Computed values

compound, symmetry, case, functional, remark, result, experiment
Sc₂HfGe₃ (113), "Cmcm, #63", -, r2SCAN, -, γ_surf 1.16 J/m2, -
Na2Pb2TeSe2, R-3m, -, r²SCAN+rVV10, -, theoretical density 6.11 g/cm³; energy relative to competing phases 27 meV per atom; cohesive energy (E_coh) 3.18 eV atom⁻¹, -
BiPd2RhTe2, Pnma, -, PBEsol, -, E_f -0.33 eV atom⁻¹, -
Ti₃Re₂AuHg (010), "Cmmm, #65", -, r2SCAN, -, γ_surf 1.06 J/m2, -
Li2HgGaAlS5, C2, -, HSE06, -, calculated energy band gap 3.13 eV, -
Zn₄Te₃Se (110), "P4̄3m, #215", -, band alignment in G0W0 (on r²SCAN's bands), -, ionisation energy of the most stable surface (G₀W₀) 6.35 eV; EA (G0W0) 3.97 eV, -
Sr₂MgO₂Br₂, "I4/mmm, #139", -, r²SCAN+rVV10, -, compression modulus 48 GPa, -
RbAgZrSeS2, P21/m, elements: metals, r2SCAN, -, lowest E_f (antisite pair) 1.56 eV, -
magnesium tetraboride (210), "Pnma, #62", -, "HSE06, as a correction to r²SCAN+rVV10", about 1.6 eV less on a face of like energy, ionisation energy (IE) of the most stable crystal face calculated with HSE06 3.85 eV; HSE06 electron affinity 3.18 eV, -
Hg2CdSeS2, Cmc21, -, HSE06+D3, -, volume per atom 25.8 Å^3/atom, -
Ca2Y4O4TeF6, I4/mmm, -, r2SCAN, -, theoretical density 4.80 g/cm³; energy relative to competing phases 14 meV per atom; cohesive energy (E_coh) 6.26 eV atom⁻¹, -
Y₂PtN₂, "I4/mmm, #139", -, r²SCAN+rVV10, -, theoretical density 8.95 g/cm³; energy relative to competing phases -34 meV per atom; cohesive energy (E_coh) 6.55 eV atom⁻¹; density of states at the Fermi energy 0.06 per eV per atom, -
Li₂CaSiS₄ (100), "I4̄2m, #121", -, r²SCAN+rVV10, -, E_vac − E_VBM (semilocal DFT) 6.79 eV; semilocal EA 3.75 eV, -
Mg₅Zn₁₄AlO(OH)₂₀F₁₉, "P1, #1", -, r2SCAN, -, shear modulus G 48 GPa; Young's modulus E 126 GPa, -
NiTi₁₁O₂₄, "Cmmm, #65", -, r²SCAN+U, -, compression modulus 234 GPa, -
Ni3InC, Pm-3m, -, the RPA on the rivals' mixture (on r²SCAN's orbitals), -, RPA energy with respect to decomposition products 57 meV per atom, -
BaThAlP₃, "Cmcm, #63", -, HSE06, -, calculated energy band gap 1.05 eV, -
Gd₈OsTa₇O₃₂, "C2, #5", -, HSE06, -, calculated energy band gap 2.65 eV, -
cadmium orthoborate, "Pnnm, #58", -, r2SCAN, -, theoretical density 5.83 g/cm³; energy relative to competing phases -11 meV per atom; cohesive energy (E_coh) 4.89 eV atom⁻¹, -
yttrium orthoscandate, "R3c, #161", -, HSE06, -, calculated energy band gap 6.33 eV, "YScO3 (phase not stated): band gap = 5.8 eV (film, co-sputtered on Ge)"
W₃Ru₃C (211), "Fd3̄m, #227", -, r2SCAN, -, γ_surf 2.66 J/m2, -
BeCN₂, "Pbcm, #57", -, r2SCAN, -, E_f -0.59 eV atom⁻¹, -
CsHf10RhZn3Bi4, P4mm, -, "a learned potential, on slabs that it relaxed and DFT didn't", -, "mean surface energy γ of the equilibrium morphology (slabs relaxed by ML force field, not by DFT) 0.60 J/m2; area fraction of the dominant facet family in the Wulff shape (MLIP-relaxed slabs, no DFT relaxation) 64 %; equilibrium crystal shape (ECS) flatness (slabs relaxed by ML potential, not DFT) 3.53; Wulff shape elongation (MLIP-relaxed slabs, no DFT relaxation) 1; sphericity of the equilibrium crystal shape from slabs relaxed with a machine-learning potential rather than DFT 0.70", -
GaAl(BO3)2, R-3, -, r2SCAN, -, volume per atom 8.2 Å^3/atom, -
K₂BeS₂, "Ibam, #72", -, HSE06, -, calculated energy band gap 4.31 eV, -
BaLaPd2, Amm2, -, r2SCAN, -, crystal elongation from the Wulff construction 1.03; flatness of the equilibrium crystal shape 1.4; relative area of the most exposed facet family in the Wulff construction 37 %; weighted surface energy γ̄ (Wulff shape) 0.59 J/m2; E_f of a 5 nm nanoparticle -0.517 eV atom⁻¹; sphericity Ψ of the equilibrium particle shape 0.90, -
Y₄MgGeSi₂, "I4/mcm, #140", -, r2SCAN, -, calculated energy band gap 0.00 eV, -
Al₄Si₂C₅, "P2₁/c, #14", -, r2SCAN, -, total magnetic moment per atom 0.00 μB/atom, -
CsK₂Ag₂H₄I₄F₅, "P4̄2m, #111", -, r2SCAN, -, volume per atom 24.0 Å^3/atom, -
Mg₃Co₂Ga₇, "C2/c, #15", -, r2SCAN, -, compression modulus 84 GPa, -
Rh₂TiTe₇, "Pmmn, #59", -, r²SCAN+D4, -, theoretical density 7.21 g/cm³; density of states at the Fermi energy 0.362 per eV per atom, -
HgIn2S4, R3m, -, r²SCAN+rVV10, -, volume per atom 23.2 Å^3/atom, HgIn2S4 (Fd-3m): volume = 22.57 Å³/atom (diffraction)